1. MgPt [P213]: PET-OMat-S (machine-learned potential) mean atomic volume 16.5 Å3/atom
2. Li3AlAs2Mo2O14 [#2]: PBE mean atomic volume 11.6 Å3/atom [measured: volume = 11.31 Å³/atom (298 K, diffraction)]
3. HfTiGe2O8 [I-42m]: PBEsol mean atomic volume 10.1 Å3/atom
4. Sn6S [#163], biaxial ε_∥ = -1%, (0001) plane: rev-vdW-DF2 mean atomic volume 26.0 Å3/atom